DFT results

Calculations on Pd4Ge (P2/m) with HISS yield a volume of 15.7 Å³/atom.

With PBEsol, we obtain for Ca3Zr2TiN6 (C2/m) (remark: without LO-TO splitting) a highest zone-center phonon of 627 cm-1.

With rVV10, we obtain for TaWV$_{2}$S$_{8}$ (P3m1) a lowest optical phonon at the zone centre (negative if imaginary) of 15.99 cm⁻¹.

Calculations on IrRh$_{3}$P$_{4}$S$_{4}$ (R3) with r2SCAN yield a formation energy of -0.87 eV/atom.

Calculations on LiLuZn (P$\bar{6}$2m) with PBEsol yield a computed band gap of 0.00 eV.

With HSE06+D3(BJ), we obtain for Nb$_{3}$S$_{3}$SeTe$_{2}$ (Cm) a computed band gap of 0.00 eV.

With PBEsol, we obtain for Sc4NiPt3Sb4 (P-43m) an electron effective mass of 0.89 m_e.

With HSE06, we obtain for ZrWGeSi3 (P4mm) (on the lattice of TaWGeSi3) a computed band gap of 0.00 eV.

With r2SCAN+D3(BJ)-ATM, we obtain for Ca$_{2}$In$_{2}$S$_{5}$ (P$\bar{3}$m1) (under biaxial strain of -0.8% in the (0001) plane) an energy relative to the unstrained cell of 1.015 meV/atom and a mean in-plane stress, positive in tension of -0.821 GPa.

Calculations on Ca3MgSe4 (P-43m) with PET-OMAD-S (machine-learned potential) yield a volume of 32.2 Å³/atom.

With Stillinger-Weber (force field), we obtain for Cd$_{2}$ZnS$_{2}$Te (I$\bar{4}$m2) a bulk modulus of 63 GPa.

Calculations on Na2HgSnSe4 (I-4) with SevenNet-0 (machine-learned potential) yield an elastic constant C44 of 9.05 GPa, a Poisson's ratio (Hill average) of 0.382, a longitudinal speed of sound in a polycrystal of 2.736 km/s, a transverse speed of sound in a polycrystal of 1.197 km/s and an elastic Debye temperature of 126.7 K.

Calculations on GeSi$_{5}$ (Imm2) (under 6 GPa) with GFN1-xTB (tight binding) yield a computed band gap of 0.32 eV.

With HISS, we obtain for Nb$_{5}$VIn$_{2}$ (I4/mmm) a density of states within about 0.4 eV of the Fermi level of 0.411 states/eV per atom, a highest zone-centre vibration of the computed cell of 264.1 cm⁻¹ and an energy of mixing from Nb3In and V3In in the P4/mmm structure of 10.84 meV/atom.

Calculations on AlB$_{5}$P$_{5}$As (Pm) with PET-OMat-S (machine-learned potential) yield an elastic Debye temperature of 758.5 K.

Calculations on Sc2TiAlN (P4/mmm) with MACE-MPA-0 (machine-learned potential) yield a volume of 16.2 Å³/atom.

With MACE-MPA-0 (machine-learned potential), we obtain for Sc$_{4}$Co (I4/m) a lowest optical phonon at the zone centre (negative if imaginary) of 96.88 cm⁻¹.

Calculations on Sn$_{2}$PbSi (P$\bar{6}$m2) (ε_[0001] = -2%, uniaxial) with r2SCAN yield an energy relative to the unstrained cell of 3.307 meV/atom and a uniaxial stress, positive in tension of -1.754 GPa.

Calculations on BaB$_{2}$C$_{2}$ (I4/mcm) with r2SCANh yield a computed band gap of 0.53 eV.

Calculations on ZrZnSb$_{2}$ (Amm2) with LDA yield a volume of 21.3 Å³/atom.

Calculations on Nb$_{3}$RuCN$_{2}$ (Imm2) with PBEsol+DMFT yield a largest lasting moment of a d shell in the paramagnet of 0.092 μB, a largest instantaneous moment of a d shell of 1.653 μB and a mass enhancement of the quasiparticles of 1.127.

With HSE06, we obtain for lithium iodate (LiIO$_{3}$) (P6$_{3}$) (under biaxial strain of +1.6% in the (0001) plane) a computed band gap of 5.17 eV. In experiments on unstrained LiIO3 (P63), the band gap is 4.37 eV (298 K).

Calculations on w-boron nitride with LDA yield a volume of 5.8 Å³/atom. When BN (F-43m) is measured, the volume is 5.91 Å³/atom (diffraction).

Calculations on MgPb$_{2}$SnTe$_{2}$S$_{2}$ (P2/m) with PBEsol (remark: doubtful: the cell and its end members may not have kept one structure) yield an energy of mixing from MgPb2SnTe4 and MgPb2SnS4 in the P2/m structure of 87.69 meV/atom.

With LDA, we obtain for NaAsTe$_{2}$ (R$\bar{3}$m) a hole mass (harmonic mean over directions) of 0.368 m_e.

With PET-MAD-S 1.6 (machine-learned potential), we obtain for In$_{3}$BP$_{4}$ (R3m) (remark: without LO-TO splitting) a highest zone-center phonon of 711 cm-1.

Calculations on InSc3O6 (R-3) with r2SCAN (remark: doubtful) yield an electron effective mass of 1.11 m_e.

Calculations on ScAg$_{2}$GaS$_{4}$ (I$\bar{4}$) with PBEsol yield a volume of 22.1 Å³/atom.

With HSE06, we obtain for Na$_{4}$ZnAs$_{2}$ (R$\bar{3}$m) a formation energy of -0.49 eV/atom.

Calculations on TaWMo$_{4}$ (Cmmm) (under biaxial strain of -2% in the (010) plane) with r2SCAN yield a density of states within about 0.2 eV of the Fermi level of 0.444 states/eV per atom, an energy relative to the unstrained cell of 22.10 meV/atom and a mean in-plane stress, positive in tension of -11.46 GPa.

With LDA, we obtain for copper aluminium ditelluride (CuAlTe$_{2}$) (R$\bar{3}$m) a volume of 21.1 Å³/atom.

With PBEsol, we obtain for Nb$_{3}$Rh (Pm$\bar{3}$n) a density of states within about 0.4 eV of the Fermi level of 0.908 states/eV per atom, a shear modulus (Hill average) of 92.39 GPa, a Young's modulus (Hill average) of 243.2 GPa, an elastic constant C11 of 407.9 GPa, an elastic constant C12 of 126.4 GPa and an elastic constant C44 of 69.26 GPa.